Mg2Zn2SeTe3 in Pm, +1% biaxial strain in the (001) plane by GGA-PBEsol → maximum first-shell bond length around selenium 2.606 Å, perpendicular strain ε⊥ along the (001) normal -0.697 %
2H-WSSe by PET-OMAD-S+D3(BJ) (machine-learned potential) → volume 18 A^3/atom
monoclinic CrGa₄ intermetallic in C2/m, monoclinic, (001) biaxial strain, ε = -2% by GGA-PBE → volume 16 A^3/atom
Na2Te in Fm-3m by r²SCAN → volume 32 A^3/atom [measured: volume = 32.60 Å³/atom (diffraction)]
monoclinic titanium molybdenum tin sulfide TiMo₂SnS₈ in C2/m, monoclinic, (001) biaxial strain, ε = +1.6% by GGA-PBE → density of states within about 0.4 eV of the Fermi energy 0.510 states/eV per atom, strain energy per atom 2.807 meV per atom, mean in-plane stress σ∥ (positive = tensile) 1.508 GPa
trigonal ZnCdSSe in P3m1, trigonal by PET-OMat-S (machine-learned potential) (remark: without LO-TO splitting) → highest Γ-point phonon frequency 261 cm⁻¹
monoclinic manganese iridium rhodium silicide Mn₄Ir₃RhSi₄ in Pm, monoclinic by PET-OMat-S (machine-learned potential) → GH 69.05 GPa, aggregate Young's modulus Y (VRH) 180.0 GPa
cubic SiSn in F-43m, cubic by r²SCAN → computed E_gap 0.7 eV
orthorhombic GeSi₃ in Pmn2₁, orthorhombic, (010) biaxial strain, ε = -1.5% by SevenNet-l3i5 (machine-learned potential) → frequency of the lowest Γ-point optical mode (negative values denote imaginary frequencies) 104.9 cm⁻¹
monoclinic GeSi₂N₄ in Cc, monoclinic by GGA-PBE → distance from germanium to the closest atom in its first coordination shell 1.843 Å, maximum first-shell bond length around germanium 1.870 Å
tetragonal GaSbP₂ in P-4m2, tetragonal, at the lattice parameters of GaAlP₂ by PBEsol+D3(BJ) → computed E_gap 0.0 eV
hexagonal KGePBr₂ in P-6m2, hexagonal, external pressure of 1.5 GPa by GGA-PBE → a-axis length 4.197 Å, c-axis lattice parameter 9.494 Å, mass density 3.468 g/cm^3, average distance from each atom to its closest neighbor 2.689 Å, ⟨d⟩ from the P site to its 3 NNs 2.423 Å
trigonal tungsten molybdenum nitride WMoN₂ in P-3m1, trigonal by DFT-LDA → density of states within about 0.2 eV of the Fermi energy 0.431 states/eV per atom, mean magnitude of the group velocity on the Fermi surface 7.460 10⁵ m/s
alpha-LiGaO2 in R-3m, -0.5% uniaxial strain along [0001] by PET-OMat-S (machine-learned potential) → strain energy per atom 0.164 meV per atom, uniaxial stress σ (positive in tension) -1.104 GPa
monoclinic Al₂Cu₂SSe₃ in C2, monoclinic by GGA-PBE → hole eff. mass (directional harmonic avg.) 0.431 mₑ
SnS, sheet by WC (remark: doubtful) → conduction-band effective mass 0.15 mₑ